* La2NBrCl2 in C2/m, #12, temperature: 300: Boltzmann equation in PET-MAD, on a structure that the potential relaxed and DFT didn't fractional contribution of the wave-like channel to κ_ph at T = 300 K from the BTE using a machine-learning potential (MLP) 22 %, relative weight of the four-phonon channel in the scattering of phonons that carry heat, from MLIP-based Boltzmann transport at 300 K 12 %, phonon mean-free-path at a normalised accumulated thermal conductivity of 0.5 at 300 K (Peierls–Boltzmann equation, ML interatomic potential) 2.5 nm
* TaNbS4 in P-6m2, wavelength: 633, thickness: 10: r2SCAN, for the best-conducting or the mean polarisation lowest plasmon energy (best-conducting or mean polarization) 22.41 eV
* BiSI in Pnma, #62: HSE06+D3 ΔE_f -0.48 eV per atom [experiment: formation enthalpy = -121.2 kJ/mol, or -0.4187 eV/atom (powder, 298 K, EMF with an ionic-liquid electrolyte)]
* KNbS3 in Cmc2_1, #36, gap: HSE06, wavelength: 589, thickness: 500: r2SCAN with independent particles and HSE06's gap, where absorption reaches 1 per μm photon energy at which the absorption coefficient reaches 1 μm⁻¹ 1.76 eV